Simulation summary

Calculations on orthorhombic zinc manganite (ZnMn2O4) in Fddd, No. 70 with r²SCAN yield a calculated Eg (direct) of 1.32 eV. Experiment gives ZnMn2O4 (spinel, I41/amd) a band gap of 1.7 eV (p-type). Calculations on tetragonal CdMn4O5 in I4/m, No. 87 with r²SCAN+U yield a calculated Eg (direct) of 1.37 eV. Calculations on Cs3Al2F9 in R3m with r²SCAN yield a calculated Eg (direct) of 8.02 eV. With r²SCAN, we obtain for triclinic LiAlSi2O6 in P1, No. 1 a calculated Eg (direct) of 5.69 eV. With HSE06, we obtain for K2PdF4 in C2/m a calculated Eg (direct) of 4.44 eV. Calculations on OsAsP in Pmn21 with HSE06 yield a calculated Eg (direct) of 1.69 eV. With r²SCAN+rVV10, we obtain for tetragonal ordered Sn0.5Si0.5S2 in I-4, No. 82 a calculated Eg (direct) of 2.65 eV. With HSE06, we obtain for cubic Li3LuO3 in Pm-3m, No. 221 a calculated Eg (direct) of 3.49 eV. Calculations on La2CuSbS5 in Ima2 with HSE06 yield a calculated Eg (direct) of 2.48 eV. Experimentally, La2CuSbS5 (Ima2) has a band gap of 2.06 eV. With HSE06, we obtain for ilmenite CdTiO3 in R-3 a calculated Eg (direct) of 4.79 eV. In the lab, CdTiO3 (R-3) shows a band gap of 4.0 eV (film, 151.04 nm, UV-Vis transmission). With r²SCAN, we obtain for monoclinic Ba2ZnO2I2 in C2/m, No. 12 a calculated Eg (direct) of 4.25 eV. Calculations on monoclinic CsReCl4 in C2/c, No. 15 with HSE06 yield a calculated Eg (direct) of 3.01 eV.